## InGaAlAs3 (P3m1), neutral As vacancy (next to 3 Al and 1 In), 24-atom cell
DFT-PBE results
remark: doubtful: the moment doesn't fit the electron count, so bands are partly filled on this k-mesh
total magnetic moment per cell: 0.751 μB
highest spin moment of any atom: 0.041 μB

## Pb5Sb (10-10) surface (R32), 3.4 Å slab
DFT (LDA) results
work function: 4.0 eV

## β-silicon nitride, neutral vacant Si site, 42 atoms per supercell
DFT-PBEsol results
remark: doubtful: the moment doesn't fit the electron count, so bands are partly filled on this k-mesh
total magnetic moment per cell: 3.691 μB
highest spin moment of any atom: 0.686 μB

## wurtzite cadmium telluride
HSE06@PBE results
calculated energy band gap: 1.5 eV
measured: CdTe (wurtzite, P63mc): band gap = 1.53 eV (nanostructure, micro-photoluminescence)

## In7As6Sb (I-4m2)
DFT-r2SCAN results
lattice parameter a: 4.378 Å
c-axis lattice parameter: 42.99 Å

## SnHfSi2O8 (Cm)
DFT-PBE results
ΔE_f: -2.5 eV per atom

## AlGaScN3 (P3m1), neutral vacant Ga site, 24 atoms per supercell
DFT-PBEsol results
remark: doubtful: the moment doesn't fit the electron count, so bands are partly filled on this k-mesh
total magnetic moment per cell: 1.754 μB
highest spin moment of any atom: 0.220 μB

## MoNb7N8 (Pmm2)
rev-vdW-DF2 results
electronic density of states near the Fermi level (within about 0.4 eV): 0.217 states/eV per atom